DFT results

compound	symmetry	system	expt.	functional	remark	result
alabandite (manganese monosulfide)	-	+1.2% biaxial strain in the (001) plane	unstrained MnS (Fm-3m): ordered moment = 4.54 μB (powder, for Mn, 4.2 K, neutron diffraction)	GGA-PBE	not the ground state	electronic density of states near the Fermi level (within about 0.2 eV) 0.487 states/eV per atom; average vF 5.283 10⁵ m/s; electron spin polarization in an energy window around EF 3.77 %; maximum local spin moment 4.077 Bohr magnetons; total energy per atom referenced to zero strain 1.501 meV/atom; mean in-plane normal stress in the tension-positive convention 1.145 GPa
CaTl2Si2	P4mm, #99	+0.5% biaxial strain in the (110) plane	-	revPBE+D3(BJ)	-	calculated electronic band gap 0.00 eV
InAl2BP4	P3m1, #156	+0.75% uniaxial strain along [0001]	-	PET-OMAD-S (machine-learned potential)	without LO-TO splitting	highest-frequency Γ mode without LO–TO splitting 668 1/cm
P	Cmce	+1.6% biaxial strain in the (010) plane	unstrained P (black phosphorus (orthorhombic), Cmce): band gap = 0.33 eV (4.4 K, scanning tunneling spectroscopy)	LDA	-	calculated electronic band gap 0.00 eV
InGaO3	R-3	+1.2% biaxial strain in the (0001) plane	-	PET-OMAD-S+D3(BJ) (machine-learned potential)	-	total energy per atom referenced to zero strain 3.811 meV/atom; mean in-plane normal stress in the tension-positive convention 4.460 GPa
KCrP2S7	C2, #5	-	-	GGA-PBE	-	magnetization M 0.27 μB/atom
In3SbP2	Cc, #9	-	In3SbP2 (alloy, F-43m): highest zone-centre phonon = 295 cm⁻¹ (film, room-temperature Raman scattering)	MACE-MPA-0+D3(BJ) (machine-learned potential)	without LO-TO splitting	highest-frequency Γ mode without LO–TO splitting 325 1/cm
MgHgZn2Te4	P-4m2, #115	-1.5% uniaxial strain along [100]	-	HSE06	-	calculated electronic band gap 1.41 eV
PtWTe4	P2/m, #10	-	-	rev-vdW-DF2	-	crystal density 9.406 g/cc; average distance from each atom to its closest neighbor 2.718 Å; lattice parameter a 5.857 Å; lattice parameter b 3.771 Å; c 7.113 Å; cell angle beta (conventional cell) 92.45 °
Ga5Al3As4Sb4	Cm, #8	+2% uniaxial strain along [100]	-	LDA	-	lattice parameter a 28.66 Å; lattice parameter b 4.112 Å; c 7.133 Å; crystal density 4.984 g/cc; average distance from each atom to its closest neighbor 2.505 Å; minimum first-shell distance around Sb 2.566 Å
wurtzite AlP	P63mc	-	AlP (zincblende, F-43m): band gap = 2.45 eV (298 K, indirect)	PBE0	-	calculated electronic band gap 3.38 eV
SbAlPAs	P3m1, #156	-	-	LDA	-	softest optical mode frequency at q = 0 (negative if unstable) 36.80 1/cm
MoW2S3Se3	-	sheet	-	rVV10	doubtful	E_vac − E_CBM 4.24 eV
GaAlP2	Pmn21	+1.5% biaxial strain in the (001) plane	-	GGA-PBEsol	-	longest Al bond length in the first coordination shell 2.380 Å; out-of-plane strain ε⊥ for the (001) orientation -1.474 %
CsGeBrI2	P4/mmm, #123	-	-	rev-vdW-DF2	-	Debye characteristic temperature from elastic data 162.3 K
CuPt-ordered Ga2PAs	R3m	-1% biaxial strain in the (0001) plane	-	GFN1-xTB (tight binding)	without LO-TO splitting	highest-frequency Γ mode without LO–TO splitting 305 1/cm